DFT results

1. Hg3NiO4 in P63mc: r²SCAN maximum site-projected spin moment 1.780 Bohr magnetons
2. HfNbTi2O8 in Cmm2, no. 35, [100]–[001] shear strain: +1.5%: WC maximum site-projected spin moment 0.205 Bohr magnetons
3. Co2VMoO8 in C2/m, no. 12: PBE+U maximum site-projected spin moment 2.830 Bohr magnetons
4. spinel MgTi2O4: HSE06 maximum site-projected spin moment 0.649 Bohr magnetons
5. CrBr2 in C2/m: LDA (VWN) (remark: not the ground state) maximum site-projected spin moment 3.517 Bohr magnetons
6. Lu3CrPbO8 in Cmcm: PBE+U maximum site-projected spin moment 1.100 Bohr magnetons
7. BaZn3Mn4O12 in Im-3: PBE+U maximum site-projected spin moment 3.370 Bohr magnetons
8. pyrophanite (manganese titanate) in R-3, no. 148: PBE maximum site-projected spin moment 3.847 Bohr magnetons; vs measured: ordered moment = 4.55 μB (trigonal, for Mn, 4.2 K)
9. Pb2Mn2Si2O9 in C2221, no. 20: PBE+U maximum site-projected spin moment 3.870 Bohr magnetons
10. LiCr8O13 in R-3, no. 148: PBE+U maximum site-projected spin moment 2.910 Bohr magnetons
11. YNi2B in P6222: PBE maximum site-projected spin moment 0.000 Bohr magnetons
12. manganese sulfate in Cmcm, no. 63, +1.5% equibiaxial strain in (100): LAK maximum site-projected spin moment 4.608 Bohr magnetons; vs measured: MnSO4 (Cmcm): ordered moment = 4.8 μB (for Mn, at 4.2 K, by neutron diffraction, on a polycrystal)